[HSE] L12 TaRh3 (space group Pm-3m), (111) surface, 13.3 Å film: vacuum work function = 4.82 eV
[HSE] KSbO₃ (space group Fd-3m), Ti_Sb, 1 in 8: calculated widest gap in the density of states around EF = 2.537 eV, calculated HOMO-LUMO gap = 0.465 eV, M_tot per cell = 1 μB, max. atomic spin moment ms = 0.154 μB
[r²SCAN] Co₅MoTi₆ (space group Immm), (0 0 1)-oriented surface, 6.3 Å film (remark: doubtful): surface energy per unit area = 2.36 J m-2
[r2SCAN+D3(BJ)] GaInSe₃ (space group C2/m), freestanding sheet, 2 layers: average nearest-neighbor distance ⟨dNN⟩ = 2.468 angstrom, thickness t measured between outermost atomic centres = 18.92 angstrom, mean spacing of neighbouring layers = 10.41 angstrom
[PBEsol+SOC] MnIr2Al4 (space group R-3m), (0001) surface, 6.7 Å film (remark: doubtful: it includes the strain energy of another functional's geometry): surface energy per unit area = 1.84 J m-2
[WC] NiRbBr₃ (space group P6₃/mmc), neutral V_Ni, 30-atom cell, from the pure elements (remark: not the ground state; doubtful: it includes the strain energy of another functional's geometry): defect formation energy = 1.22 eV
[r2SCAN+D3(BJ)-ATM] tetragonal TiZn₂O₄, Se_O (next to 1 Ti and 3 Zn), 1 in 16: energy of substitution = 3.89 eV
[MACE-MPA-0 (machine-learned potential)] Ga₅Mn₂Ti (space group I4/mmm): atomic volume = 14.5 A^3/atom
[GGA-PBEsol] Ag₂Pt₃, film, in (0001) orientation,, about 12 Å thick, with Cu for the outermost Pt (remark: doubtful): vacuum work function = 4.76 eV
[r²SCAN] Al₅PtTi (space group P4/mmm): lattice parameter a = 4.163 angstrom, unit-cell parameter c = 6.598 angstrom
[TM] SnZnCa (space group F-43m), (1 1 0)-oriented surface, 11.7 Å film (remark: doubtful: it includes the strain energy of another functional's geometry): surface energy per unit area = 1.00 J m-2
[HSE] Ca₂SrTe₃ (space group P-3m1), (11-20)-oriented surface, 13.6 Å film: calculated minimum direct band gap = 2.357 eV
[r²SCAN] RuNaO₃ (space group C2/m): average distance from Na to its 6 nearest neighbors = 2.329 angstrom
[HSE] B8 BaO, Lu_Ba, 1 in 18 (remark: doubtful): M_tot per cell = 1 μB
[GGA-PBEsol] fcc Ni: DOS within ~0.2 eV of EF = 1.684 states/eV per atom, ⟨vF⟩ = 2.801 10⁵ m/s, electron spin polarization in an energy window around EF = -80.01 %, max. atomic spin moment ms = 0.604 μB [experiment: ordered moment = 0.62 μB (for Ni, neutron scattering)]
[rVV10] Mo₂NbTa₂S₁₀ (space group Cm): DOS within ~0.4 eV of EF = 0.449 states/eV per atom
[r²SCAN] Ni3AlAg2Cu9 (space group Cm): ρ = 8.967 g/cm3, average nearest-neighbor distance ⟨dNN⟩ = 2.503 angstrom, lattice parameter a = 4.489 angstrom, length of lattice vector b = 7.782 angstrom, unit-cell parameter c = 10.61 angstrom, β angle of the conventional unit cell = 98.05 degrees
[HISS] KMoPO5Cl (space group P4/nmm), (100) surface, 12.9 Å film: electron affinity (EA) = 3.85 eV
[HSE] IrCoNi2Al4 (space group I4mm), neutral Al vacancy (site 1 of 2), 32-atom cell, from the pure elements (remark: doubtful: it includes the strain energy of another functional's geometry): defect formation energy = 2.70 eV
[GGA-PBEsol] TiZr₄HfN₆ (space group P3m1), O_N (site 1 of 6), 1 in 18: energy of substitution = -1.53 eV
[HSE] VZr₃C₂ (space group P6₃/mmc), neutral Zrᵢ, 36-atom cell, from the pure elements (remark: not the ground state; doubtful: it includes the strain energy of another functional's geometry): defect formation energy = -1.45 eV
[PBEsol+SOC] UBi2 (space group P4/nmm) (remark: not the ground state): magnetization M = 0.51 μB per atom
[r2SCAN+rVV10] SnNiCoZr (space group F-43m), Ir_Co, 1 in 8 (remark: doubtful: a missing or small moment may come from starting with too little spin, or none): DOS within ~0.4 eV of EF = 0.866 states/eV per atom
[GGA-PBEsol] Al₄Ni₅Zr (space group P4/mmm), neutral V_Ni (site 2 of 3), 40-atom cell, from the pure elements: defect formation energy = 1.66 eV